Simulation summary

Crystal; Space group; Theory; Remark; Result; experiment
Cd2In2O5; R3m; r²SCAN; -; "lattice thermal conductivity along a at 300 K by the Boltzmann equation in r2SCAN 6.39 W/(m K); lattice thermal conductivity along b at 300 K by the Boltzmann equation in r2SCAN 6.39 W/(m K); lattice thermal conductivity along c at 300 K by the Boltzmann equation in r2SCAN 4.20 W/(m K); free path beyond which half of the heat is carried at 300 K by the Boltzmann equation in r2SCAN 20.2 nm; mean lattice thermal conductivity with one isotope of each element at 300 K by the Boltzmann equation in r2SCAN 5.70 W/(m K); share of the heat-carrying phonons' scattering that is by four-phonon collisions at 300 K by the Boltzmann equation in r2SCAN 15.5 %"; -
wurtzite MgTe; -; r²SCAN; -; "lattice thermal conductivity along a at 300 K by the Boltzmann equation in r2SCAN 15.12 W/(m K); lattice thermal conductivity along b at 300 K by the Boltzmann equation in r2SCAN 15.12 W/(m K); lattice thermal conductivity along c at 300 K by the Boltzmann equation in r2SCAN 18.44 W/(m K); free path beyond which half of the heat is carried at 300 K by the Boltzmann equation in r2SCAN 113.9 nm; mean lattice thermal conductivity with one isotope of each element at 300 K by the Boltzmann equation in r2SCAN 17.11 W/(m K); share of the heat-carrying phonons' scattering that is by four-phonon collisions in r2SCAN at 300 K 20.8 %"; -
Cu4MnS4; I-42m; r²SCAN; "without scattering by electrons or spins; metallic, and in good metals electrons carry most of the heat; the lattice part leaves out scattering by electrons, so may be too high"; "lattice thermal conductivity along a at 300 K by the Boltzmann equation in r2SCAN 5.68 W/(m K); lattice thermal conductivity along b at 300 K by the Boltzmann equation in r2SCAN 5.68 W/(m K); lattice thermal conductivity along c at 300 K by the Boltzmann equation in r2SCAN 5.18 W/(m K); mean lattice thermal conductivity with one isotope of each element at 300 K by the Boltzmann equation in r2SCAN 5.54 W/(m K); lattice thermal conductivity in its best direction at 300 K by the Boltzmann equation in r2SCAN 5.68 W/(m K)"; -
kesterite Cu2ZnGeS4; I-4; r²SCAN; -; "lattice thermal conductivity along a at 300 K by the Boltzmann equation in r2SCAN 8.24 W/(m K); lattice thermal conductivity along b at 300 K by the Boltzmann equation in r2SCAN 8.24 W/(m K); lattice thermal conductivity along c at 300 K by the Boltzmann equation in r2SCAN 8.21 W/(m K); free path beyond which half of the heat is carried at 300 K by the Boltzmann equation in r2SCAN 156.4 nm; mean lattice thermal conductivity with one isotope of each element at 300 K by the Boltzmann equation in r2SCAN 8.31 W/(m K); share of the heat-carrying phonons' scattering that is by four-phonon collisions at 300 K by the Boltzmann equation in r2SCAN 13.2 %"; -
Cs2Mg3SnP4; Cm; r²SCAN; -; "lattice thermal conductivity along a at 300 K by the Boltzmann equation in r2SCAN 1.54 W/(m K); lattice thermal conductivity along b at 300 K by the Boltzmann equation in r2SCAN 3.46 W/(m K); lattice thermal conductivity along c at 300 K by the Boltzmann equation in r2SCAN 2.06 W/(m K); free path beyond which half of the heat is carried at 300 K by the Boltzmann equation in r2SCAN 31.1 nm; mean lattice thermal conductivity with one isotope of each element at 300 K by the Boltzmann equation in r2SCAN 2.36 W/(m K); share of the heat-carrying phonons' scattering that is by four-phonon collisions at 300 K by the Boltzmann equation in r2SCAN 9.5 %"; -
In3AlAs4; P-43m; r²SCAN+rVV10; -; "lattice thermal conductivity along a at 300 K by the Boltzmann equation in r2SCAN 17.35 W/(m K); lattice thermal conductivity along b at 300 K by the Boltzmann equation in r2SCAN 17.35 W/(m K); lattice thermal conductivity along c at 300 K by the Boltzmann equation in r2SCAN 17.35 W/(m K); free path beyond which half of the heat is carried at 300 K by the Boltzmann equation in r2SCAN 268.0 nm; mean lattice thermal conductivity with one isotope of each element at 300 K by the Boltzmann equation in r2SCAN 17.38 W/(m K); share of the heat-carrying phonons' scattering that is by four-phonon collisions at 300 K by the Boltzmann equation in r2SCAN 14.3 %"; -
KGe3As3; Pnma; r²SCAN+rVV10; -; "lattice thermal conductivity along a at 300 K by the Boltzmann equation in r2SCAN 1.26 W/(m K); lattice thermal conductivity along b at 300 K by the Boltzmann equation in r2SCAN 5.53 W/(m K); lattice thermal conductivity along c at 300 K by the Boltzmann equation in r2SCAN 0.42 W/(m K); free path beyond which half of the heat is carried at 300 K by the Boltzmann equation in r2SCAN 21.6 nm; mean lattice thermal conductivity with one isotope of each element at 300 K by the Boltzmann equation in r2SCAN 2.49 W/(m K); share of the heat-carrying phonons' scattering that is by four-phonon collisions at 300 K by the Boltzmann equation in r2SCAN 10.2 %"; -
DyTiO3Cl; C2/m; r²SCAN; -; "lattice thermal conductivity along a at 300 K by the Boltzmann equation in r2SCAN 3.73 W/(m K); lattice thermal conductivity along b at 300 K by the Boltzmann equation in r2SCAN 5.65 W/(m K); lattice thermal conductivity along c at 300 K by the Boltzmann equation in r2SCAN 2.34 W/(m K); free path beyond which half of the heat is carried at 300 K by the Boltzmann equation in r2SCAN 20.7 nm; mean lattice thermal conductivity with one isotope of each element at 300 K by the Boltzmann equation in r2SCAN 3.81 W/(m K); share of the heat-carrying phonons' scattering that is by four-phonon collisions at 300 K by the Boltzmann equation in r2SCAN 7.2 %"; -
RaZr2O5; C2/m; r²SCAN; -; "lattice thermal conductivity along a at 300 K by the Boltzmann equation in r2SCAN 1.65 W/(m K); lattice thermal conductivity along b at 300 K by the Boltzmann equation in r2SCAN 3.06 W/(m K); lattice thermal conductivity along c at 300 K by the Boltzmann equation in r2SCAN 1.83 W/(m K); free path beyond which half of the heat is carried at 300 K by the Boltzmann equation in r2SCAN 5.8 nm; mean lattice thermal conductivity with one isotope of each element at 300 K by the Boltzmann equation in r2SCAN 2.16 W/(m K); share of the heat-carrying phonons' scattering that is by four-phonon collisions at 300 K by the Boltzmann equation in r2SCAN 12.0 %"; -
tetragonal LaVO4; I41/amd; r²SCAN; -; "lattice thermal conductivity along a at 300 K by the Boltzmann equation in r2SCAN 7.09 W/(m K); lattice thermal conductivity along b at 300 K by the Boltzmann equation in r2SCAN 7.09 W/(m K); lattice thermal conductivity along c at 300 K by the Boltzmann equation in r2SCAN 9.97 W/(m K); free path beyond which half of the heat is carried at 300 K by the Boltzmann equation in r2SCAN 38.2 nm; mean lattice thermal conductivity with one isotope of each element at 300 K by the Boltzmann equation in r2SCAN 8.06 W/(m K); share of the heat-carrying phonons' scattering that is by four-phonon collisions at 300 K by the Boltzmann equation in r2SCAN 7.9 %"; -
Cu3In2GaSe6; C2; r²SCAN; -; "lattice thermal conductivity along a at 300 K by the Boltzmann equation in r2SCAN 5.40 W/(m K); lattice thermal conductivity along b at 300 K by the Boltzmann equation in r2SCAN 5.76 W/(m K); lattice thermal conductivity along c at 300 K by the Boltzmann equation in r2SCAN 5.63 W/(m K); free path beyond which half of the heat is carried at 300 K by the Boltzmann equation in r2SCAN 221.2 nm; mean lattice thermal conductivity with one isotope of each element at 300 K by the Boltzmann equation in r2SCAN 5.62 W/(m K); share of the heat-carrying phonons' scattering that is by four-phonon collisions at 300 K by the Boltzmann equation in r2SCAN 16.0 %"; -
Mg3MoO6; R3; r²SCAN; -; "lattice thermal conductivity along a at 300 K by the Boltzmann equation in r2SCAN 6.74 W/(m K); lattice thermal conductivity along b at 300 K by the Boltzmann equation in r2SCAN 6.74 W/(m K); lattice thermal conductivity along c at 300 K by the Boltzmann equation in r2SCAN 6.15 W/(m K); free path beyond which half of the heat is carried at 300 K by the Boltzmann equation in r2SCAN 37.2 nm; mean lattice thermal conductivity with one isotope of each element at 300 K by the Boltzmann equation in r2SCAN 6.64 W/(m K); share of the heat-carrying phonons' scattering that is by four-phonon collisions at 300 K by the Boltzmann equation in r2SCAN 4.3 %"; -
NaAlPH; P63mc; r²SCAN+rVV10; -; "lattice thermal conductivity along a at 300 K by the Boltzmann equation in r2SCAN 6.67 W/(m K); lattice thermal conductivity along b at 300 K by the Boltzmann equation in r2SCAN 6.67 W/(m K); lattice thermal conductivity along c at 300 K by the Boltzmann equation in r2SCAN 3.06 W/(m K); free path beyond which half of the heat is carried at 300 K by the Boltzmann equation in r2SCAN 13.1 nm; mean lattice thermal conductivity with one isotope of each element at 300 K by the Boltzmann equation in r2SCAN 5.47 W/(m K); share of the heat-carrying phonons' scattering that is by four-phonon collisions at 300 K by the Boltzmann equation in r2SCAN 30.6 %"; -
BeCdSn2P4; I-4; r²SCAN; -; "lattice thermal conductivity along a at 300 K by the Boltzmann equation in r2SCAN 18.64 W/(m K); lattice thermal conductivity along b at 300 K by the Boltzmann equation in r2SCAN 18.64 W/(m K); lattice thermal conductivity along c at 300 K by the Boltzmann equation in r2SCAN 17.21 W/(m K); free path beyond which half of the heat is carried at 300 K by the Boltzmann equation in r2SCAN 394.0 nm; mean lattice thermal conductivity with one isotope of each element at 300 K by the Boltzmann equation in r2SCAN 19.52 W/(m K); share of the heat-carrying phonons' scattering that is by four-phonon collisions at 300 K by the Boltzmann equation in r2SCAN 7.8 %"; -
half-Heusler YPdSb; F-43m; r²SCAN; -; "lattice thermal conductivity along a at 300 K by the Boltzmann equation in r2SCAN 7.14 W/(m K); lattice thermal conductivity along b at 300 K by the Boltzmann equation in r2SCAN 7.14 W/(m K); lattice thermal conductivity along c at 300 K by the Boltzmann equation in r2SCAN 7.14 W/(m K); free path beyond which half of the heat is carried at 300 K by the Boltzmann equation in r2SCAN 28.1 nm; mean lattice thermal conductivity with one isotope of each element at 300 K by the Boltzmann equation in r2SCAN 7.31 W/(m K); share of the heat-carrying phonons' scattering that is by four-phonon collisions at 300 K by the Boltzmann equation in r2SCAN 9.6 %"; thermal conductivity = 2.4 W/(m K) (300 K, lattice part)
Mg2CdZnSe4; I-42m; r²SCAN; -; "lattice thermal conductivity along a at 300 K by the Boltzmann equation in r2SCAN 8.12 W/(m K); lattice thermal conductivity along b at 300 K by the Boltzmann equation in r2SCAN 8.12 W/(m K); lattice thermal conductivity along c at 300 K by the Boltzmann equation in r2SCAN 6.60 W/(m K); free path beyond which half of the heat is carried at 300 K by the Boltzmann equation in r2SCAN 119.6 nm; mean lattice thermal conductivity with one isotope of each element at 300 K by the Boltzmann equation in r2SCAN 7.91 W/(m K); share of the heat-carrying phonons' scattering that is by four-phonon collisions at 300 K by the Boltzmann equation in r2SCAN 16.0 %"; -